Simulation summary

Formula & Space group & System & experiment & Functional & Remark & Result \\
\hline
MgV$_5$Ru$_6$ & No. 71 & (0 0 1) surface, film 18.9 angstroms in thickness & - & r²SCAN & - & surface energy σ 2.82 J m⁻² \\
Mn$_{2}$YGeSi & I4mm, tetragonal & - & - & PBEsol & - & heat of formation -0.60 eV/atom \\
barium silicide & No. 62 & O$_\text{Si}$ (site 2 of 3), 1 of 16 replaced & undoped BaSi2 (orthorhombic BaSi2 type, Pnma): band gap 1.3 eV (300 K, indirect) & LDA & - & calculated max. energy gap near E$_F$ 0.567 eV; calculated gap between the highest occupied and lowest unoccupied levels 0.000 eV \\
NiWO4 & C2/m & Sb substituting for Ni (site 2 of 2), 1 in 4 & undoped NiWO4 (monoclinic wolframite, P2/c): band gap 3.0 eV (powder, 300 K, optical absorption) & CAM-B3LYP & - & calculated max. energy gap near E$_F$ 2.934 eV; calculated gap between the highest occupied and lowest unoccupied levels 0.000 eV; total spin moment per cell 5 μ_B; largest single-site spin moment (m$_{max}$) 1.753 μ_B \\
HfWTi$_2$O$_8$ & No. 65 & (1 0 0) surface, film 9.9 angstroms in thickness & - & HSE06 & doubtful: it includes the strain energy of another functional's geometry & surface energy σ 0.83 J m⁻² \\
lead metastannate & No. 12 & (1 1 0) surface, film 12.7 angstroms in thickness & - & PBEsol & - & electron affinity (EA) 3.47 eV \\
copper(II) tantalate & No. 2 & (0 0 1) surface, film 5.9 angstroms in thickness & - & PBEsol & not the ground state & surface energy σ 1.33 J m⁻² \\
RbAu3Si & R3 & Ge substituting for Si, 1 in 7 & - & r²SCAN+rVV10 & - & substitution energy E$_{sub}$ 0.21 eV \\
MgF2 & Pbcn & Bi substituting for Mg, 1 in 8 & - & r²SCAN & - & total spin moment per cell 0.999 μ_B; largest single-site spin moment (m$_{max}$) 0.435 μ_B \\
Ni$_{2}$Cu$_{2}$ScLa & P$\bar{3}$m1, trigonal & - & - & HSE06 & - & calculated energy band gap 0.00 eV \\
BaSr$_4$Ca$_8$ & No. 12 & (1 1 0) surface, film 10.3 angstroms in thickness & - & r²SCAN+SOC & - & electronic DOS in a window of about ±0.2 eV centered on the Fermi energy 1.318 states/eV per atom \\
BaPtAl2 & R3m & (11-20) surface, 6.5 Å film & - & r²SCAN & - & ⟨d$_{NN}$⟩ 2.699 Å; film thickness (nucleus to nucleus) 5.427 Å; separation of the closest pair of atoms 2.469 Å \\
HfRuSb & F-43m & (110) surface, 17.7 Å film & - & HISS & doubtful: it includes the strain energy of another functional's geometry & surface energy σ 1.55 J m⁻² \\
TiMnS$_4$ & No. 10 & atomically thin sheet, 2-layer slab & - & BEEF-vdW & - & electronic DOS in a window of about ±0.2 eV centered on the Fermi energy 0.177 states/eV per atom; electron spin polarization in an energy window around E$_F$ -37.59 %; largest single-site spin moment (m$_{max}$) 2.858 μ_B \\
Ag$_2$GeSeTe$_2$ & No. 8 & Pb$_\text{Ge}$, 1 of 6 replaced & - & mBEEF & doubtful: it includes the strain energy of another functional's geometry & substitution energy E$_{sub}$ 0.12 eV \\
Rb3SbF6 & R3 & Sn substituting for Sb, 1 in 4 & - & vdW-DF2 & - & total spin moment per cell 1 μ_B; largest single-site spin moment (m$_{max}$) 0.380 μ_B \\
Mg$_3$Ga & - & slab cut parallel to the (111) plane, t ≈ 12 Å, outermost Ga atoms replaced with Sn & - & HSE06 & - & calculated energy band gap 0.00 eV \\
AlB$_3$N$_2$P$_2$ & No. 8 & atomically thin sheet, thickness 1 layer & - & r²SCAN+D3(BJ) & doubtful & electron affinity (EA) 3.49 eV \\
FeCoPt & No. 107 & (1 0 0) surface, film 6.7 angstroms in thickness & - & PBEsol & - & work function 4.62 eV \\
Pb$_7$SSe$_2$Te$_4$ & No. 1 & neutral V$_\text{Pb}$ (site 1 of 7), 28-atom supercell, elemental reference states & - & HSE06 & doubtful: it includes the strain energy of another functional's geometry & formation enthalpy 2.07 eV \\
Ca$_3$Pd$_2$As$_4$ & No. 12 & (0 0 1) surface, film 16.1 angstroms in thickness & - & rMS-RPBEl & doubtful: it includes the strain energy of another functional's geometry & surface energy σ 0.58 J m⁻² \\
Mg$_2$CdS$_3$ & No. 43 & (0 1 0) surface, film 12.1 angstroms in thickness & - & HSE06 & - & surface energy σ 0.52 J m⁻² \\
Y$_2$IrNi & No. 123 & neutral Ir$_\text{Ni}$, 32-atom supercell, elemental reference states & - & PBEsol & - & formation enthalpy -0.74 eV \\
Sr$_2$AgAl & No. 11 & (0 1 0) surface, film 11.6 angstroms in thickness & - & vdW-DF3-opt2 & - & work function 2.99 eV \\
Li$_4$SeO$_5$ & No. 15 & - & - & HSE06 & - & calculated max. energy gap near E$_F$ 4.752 eV; calculated gap between the highest occupied and lowest unoccupied levels 4.752 eV \\
Nb2V2CN3 & P3m1 & (11-20) surface, 4.3 Å film & - & HSE06 & - & calculated energy band gap 0.00 eV \\
Ru$_4$RhNi & No. 156 & (11$\bar{2}$0) surface, film 6.7 angstroms in thickness & - & PBEsol & - & work function 4.58 eV \\
Fe$_2$NiGa & No. 123 & - & - & PBEsol+DMFT & - & largest persistent d-electron local moment in the paramagnet 1.847 μ_B; max. d-shell μ$_{inst}$ 2.352 μ_B \\
CdAl2Te4 & P-42m & neutral He interstitial, 28-atom cell, from the pure elements & - & PBEsol & - & formation enthalpy 0.49 eV \\
La$_3$Zn$_2$Ga & No. 65 & (1 0 0) surface, film 7.8 angstroms in thickness & - & HSE06 & doubtful & electronic DOS in a window of about ±0.2 eV centered on the Fermi energy 0.578 states/eV per atom \\
MgZr$_3$Sc$_3$Sn & No. 6 & - & - & AM05 & doubtful: it includes the strain energy of another functional's geometry & heat of formation -0.18 eV/atom \\
ZrNi$_2$Sn & No. 194 & - & - & PBEsol & - & heat of formation -0.58 eV/atom \\